compound & space group & case & theory & remark & theoretical energy gap [eV] & measured \\
\hline
strontium metatantalate (SrTa$_2$O$_6$) & Pnma & - & HSE06+D3 & - & 4.95 & band gap 4.4 eV (powder, diffuse-reflection absorption spectroscopy) \\
gray arsenic & R-3m & - & PBE0 & it relaxed far from the starting structure & 2.26 & As (amorphous): band gap 1.18 eV (300 K) \\
KYTe$_2$O$_6$ & Pnma & - & RPBE & - & 3.57 & - \\
Nb$_3$CuO$_8$ & P2$_1$/c & - & HSE06+D3 & - & 1.97 & band gap 1.3 eV (300 K) \\
cubic Hf3N4 & I-43d & - & optB88-vdW & - & 1.09 & band gap 1.8 eV (at an unstated temperature, by x-ray absorption and emission) \\
pyrite iron disulfide & Pa-3 & on the r2SCAN structure & r²SCANh & - & 1.84 & - \\
ErBiW2O9 & Pnma & - & PBE+D3 & 4f levels left out & 2.80 & - \\
thallium bismuth sulfide (TlBiS$_2$) & R-3m & - & optB86b-vdW & - & 0.36 & band gap 0.4 eV \\